When Sr$_{2}$CaGa$_{2}$P$_{4}$ (P1) (+1.5% uniaxial strain along [100]) is calculated with r2SCAN, the volume is 24.3 Å³ per atom.
When HfCr$_{3}$Al$_{2}$C$_{2}$ (P3m1) is calculated with HSEsol+SOC, the volume is 11.8 Å³ per atom.
We ran rev-vdW-DF2 on SnTeS$_{4}$ (P$\bar{1}$) and found that its volume is 23.9 Å³ per atom.
We ran PET-OMat-S (machine-learned potential) on Nb$_{4}$Mo$_{3}$Co$_{2}$ (P$\bar{3}$m1) and found that its volume is 15.8 Å³ per atom.
When Ti$_{3}$Fe$_{4}$Sn (P4/mmm) is calculated with PBEsol, the volume is 12.9 Å³ per atom.
When Cu2GeSe3 (Cm) is calculated with r2SCAN, the volume is 21.8 Å³ per atom. When Cu2GeSe3 (Cc) is measured, the volume is 21.48 Å³/atom (293 K, diffraction).
When cubic TaC is calculated with SCAN, the volume is 11.0 Å³ per atom. Measurements on TaC (Fm-3m) find a volume of 11.04 Å³/atom (diffraction).
We ran HSE06 on In$_{8}$Sb$_{2}$AsP$_{3}$ (Pm) and found that its volume is 24.4 Å³ per atom.
We ran HSE06+D3 on C$_{12}$H$_{12}$N$_{2}$Te$_{2}$ (P$\bar{1}$) (at 6 GPa) and found that its volume is 9.0 Å³ per atom. In the lab, C12H12N2Te2 (P-1) at ambient pressure shows a volume of 11.63 Å³/atom (93 K, diffraction).
We ran r²SCAN+D4 on C$_{6}$N$_{6}$O$_{3}$ (P2$_{1}$) (at 2 GPa) and found that its volume is 11.4 Å³ per atom.
When FeTeSe (P2/m) is calculated with SCAN+rVV10, the volume is 18.6 Å³ per atom.
When TiRu$_{6}$Si$_{5}$ (Cmmm) (+1% uniaxial strain along [010]) is calculated with PBEsol, the volume is 12.6 Å³ per atom.
When MgCd2SeTe2 (Immm) is calculated with PBEsol, the volume is 25.1 Å³ per atom.
We ran r²SCAN+rVV10 on Sr2Ti2Sb2OF2 (I4/mmm) and found that its volume is 19.4 Å³ per atom.
When Sr$_{3}$Ga$_{2}$As$_{4}$ (C2/c) (+0.8% biaxial strain in the (100) plane) is calculated with r2SCAN, the volume is 27.4 Å³ per atom.
We ran rev-vdW-DF2 on P (P4$_{2}$/mnm) and found that its volume is 18.0 Å³ per atom. In experiments on P (Cmce), the volume is 19.03 Å³/atom (293 K, diffraction).